According to BLYP, potassium metatantalate (KTaO3) (space group Pm-3m, No. 221) has a Poisson's ratio (Voigt–Reuss–Hill average) of 0.224, a longitudinal wave velocity of the polycrystalline aggregate of 7.103 km s⁻¹, a polycrystalline shear wave velocity of 4.237 km s⁻¹ and a Θ_D (elastic) of 588.5 K. Experimentally, it has a Poisson's ratio of 0.27 and a Debye temperature of 311 K (single crystal).
At the optB86b-vdW level, Ti2Mn2Ir2AlGe (space group P-4m2, No. 115) shows a net magnetization of 0.1 μB per atom.
At the DFT-r2SCAN level, Sc2AgMg (space group Cmcm, No. 63) shows a density of states N(E) averaged over approximately E_F ± 0.2 eV of 0.799 states/eV per atom.
According to TASK, Li2HgSiS2Se2 (space group Fmm2, No. 42) has an electron band mass of 0.27 m0.
According to DFT (LDA), Y5AgSe8 (space group I-4, No. 82) (+3.38% shear strain between [001] and [100]) has a median photon energy hν for optical transitions of 3.893 eV.
According to rev-vdW-DF2, ZrV2SeS5 (space group Cm, No. 8) has a density of states N(E) averaged over approximately E_F ± 0.2 eV of 0.521 states/eV per atom, a spin polarization around the Fermi energy of 62.53 % and a largest atomic spin magnetic moment of 0.976 μ_B.
According to r2SCAN+SOC, KYS2 (space group R-3m, No. 166) (on the lattice of KLaS2) has an electron band mass of 0.68 m0.
According to B3LYP, Ca2BO3F (space group R-3c, No. 167) (on the lattice of Cd2BO3F) has a computed band gap E_g of 5.6 eV.
According to DFT-r2SCAN, Cd3STe2 (space group Imm2, No. 44) has a volume per atom of 32 Å³/atom.
At the DFT-HSE06 level, KTP-type RbTiPO5 shows a computed band gap E_g of 4.8 eV. In experiments on it, the optical gap is 3.22 eV (along c, polarized transmission).
According to DFT-HSE06, Mo5Ru3Ni2 (space group Cm, No. 8) (at 10 GPa) has a volume per atom of 13 Å³/atom.
According to DFT-r2SCAN, TiVN2 (space group R-3m, No. 166) (-0.75% biaxial strain in the (0001) plane) has a volume per atom of 9 Å³/atom.